At the rVV10 level, MnTe2 (P-3m1) shows a formation energy of -0.17 eV/atom. Experimentally, MnTe2 (Pa-3) has a formation enthalpy of -30 kcal/mol, or -0.434 eV/atom (298 K).
At the DFT-PBEsol level, tetragonal Li1 Ni2 P2 (I4/mmm, tetragonal) shows a lattice constant a of 3.728 Å, a lattice constant c of 9.092 Å, a density of 4.895 g/cm³ and a mean distance to the nearest neighbour of 2.318 Å. When it is measured, a = 3.764, c = 9.202 Å (diffraction).
At the HISS+SOC level, chalcopyrite CuBSe2 (under biaxial strain of -4.5% in the (100) plane) shows a lowest optical phonon at the zone centre (negative if imaginary) of 67.58 cm⁻¹.
At the vdW-DF-C09 level, trigonal As1 P1 (P-3m1, trigonal) (remark: doubtful: it relaxed to a cell whose proportions differ from the given one's by over 8%) shows a volume of 21.5 Å³/atom.
At the TASK level, monoclinic Al1 Ca1 Ga1 S2 Se2 (P21, monoclinic) (under biaxial strain of -1.6% in the (010) plane) shows a calculated smallest direct gap of 2.499 eV.
According to MACE-MPA-0 (machine-learned potential), Hf3ZrN4 (P4/mmm) has a formation energy of -1.80 eV/atom.
According to DFT-HSE06, tetragonal Mg1 Mn1 Pt2 Sr1 (I-4m2, tetragonal) (remark: not the ground state) has a magnetic moment of 0.95 μB/atom.
At the DFT-r2SCAN level, Si2CGe (P63mc) (-2.25% biaxial strain in the (0001) plane) shows a volume of 14.7 Å³/atom.